Simulation summary

## manganese ditelluride (space group Pa-3, cubic), substitutional bismuth impurity at the tellurium site (BiTe), site fraction 1/16
PBEsol results
remark: not the ground state
a-axis length: 6.537 Å
mean dopant-site bond length (CN = 4): 2.840 Å
atomic volume change ΔΩ/Ω0: 12.21 %

## PbSnSSe (space group R3m, rhombohedral)
PBEsol results
a-axis length: 4.182 Å
cell length c: 20.49 Å
density ρ: 7.016 g/cm^3
⟨dNN⟩: 2.921 Å
shortest interatomic distance: 2.881 Å

## Bi3SbTe6 (space group R3m, rhombohedral), substitutional germanium impurity at the bismuth site (GeBi) (site 2 of 3), site fraction 1/12
r²SCAN+rVV10 results
a-axis length: 4.333 Å
cell length c: 62.41 Å
mean dopant-site bond length (CN = 6): 3.054 Å
atomic volume change ΔΩ/Ω0: -1.732 %

## Ag3ClBr2 (space group P-3m1), Hg substituting for Ag (next to 3 Br and 3 Cl), 1 in 12
PBE results
a-axis length: 4.110 Å
cell length c: 10.01 Å
mean dopant-site bond length (CN = 6): 3.028 Å
atomic volume change ΔΩ/Ω0: 1.823 %

## ZnSb2O6 (space group P42/mnm)
PBEsol results
a-axis length: 4.695 Å
cell length c: 9.341 Å
density ρ: 6.532 g/cm^3
⟨dNN⟩: 2.004 Å
shortest interatomic distance: 1.993 Å
experiment: a = 4.66, c = 9.24 Å (tetragonal), density 6.75 g/cm³ (tetragonal, C4 type)

## theta-tantalum nitride (space group P-6m2, hexagonal), substitutional selenium impurity at the nitrogen site (SeN), site fraction 1/18
r2SCAN results
a-axis length: 2.970 Å
cell length c: 2.918 Å
mean dopant-site bond length (CN = 6): 2.391 Å
atomic volume change ΔΩ/Ω0: 3.518 %

## C15 CaPd2 (space group Fd-3m, cubic), substitutional hafnium impurity at the calcium site (HfCa), 25% Hf-doped
PBEsol results
a-axis length: 7.543 Å
mean dopant-site bond length (CN = 16): 3.128 Å
atomic volume change ΔΩ/Ω0: -2.553 %

## PbSiSe3 (space group R3m, rhombohedral), substitutional gallium impurity at the lead site (GaPb), 25% Ga-doped
rev-vdW-DF2 results
a-axis length: 3.693 Å
cell length c: 31.93 Å
mean dopant-site bond length (CN = 3): 2.317 Å
atomic volume change ΔΩ/Ω0: -0.519 %

## Fe3CoNi2 (space group P4/mmm, tetragonal), substitutional ruthenium impurity at the iron site (RuFe) (next to 4 Fe and 8 Ni), +1% equibiaxial strain parallel to (001), Ru doping level 8.33%
PBE results
a-axis length: 2.542 Å
cell length c: 10.66 Å
mean dopant-site bond length (CN = 12): 2.553 Å
atomic volume change ΔΩ/Ω0: 0.830 %

## CoRhAl6 (space group P-6m2, hexagonal)
PBE results
a-axis length: 4.222 Å
cell length c: 7.683 Å

## Pb4SnS3Te2 (space group Fmm2)
r2SCAN results
a-axis length: 6.178 Å
cell length b: 6.196 Å
cell length c: 30.90 Å

## AuLi3 (space group Fm-3m, cubic)
PBE results
a-axis length: 6.319 Å
experiment: a = 6.302 Å (Fe3Al type (D0_3))

## cobalt ferrite (space group Fd-3m, cubic)
PBE results
a-axis length: 8.137 Å
density ρ: 5.785 g/cm^3
⟨dNN⟩: 1.929 Å
mean Fe–neighbor distance (6 nearest neighbors): 1.946 Å
experiment: a = 8.4 Å (H1_1 (spinel type), diffraction), density 5.3 g/cm³ (given as specific gravity)

## LuScTa2O8 (space group P2, monoclinic)
PBEsol results
a-axis length: 4.889 Å
cell length b: 5.678 Å
cell length c: 5.146 Å

## VSn2 (space group Fddd, orthorhombic)
PBE results
a-axis length: 5.522 Å
cell length b: 9.502 Å
cell length c: 18.77 Å
density ρ: 7.779 g/cm^3
⟨dNN⟩: 2.797 Å
shortest interatomic distance: 2.749 Å
experiment: a = 5.485, b = 9.488, c = 18.667 Å (diffraction, on the paper's own axes)

## Zn2Sn3O8 (space group P6_3mc, hexagonal), substitutional fluorine impurity at the oxygen site (FO) (next to 3 Sn), site fraction 1/16
r2SCAN results
a-axis length: 6.330 Å
cell length c: 9.290 Å
mean dopant-site bond length (CN = 3): 2.235 Å
atomic volume change ΔΩ/Ω0: 1.917 %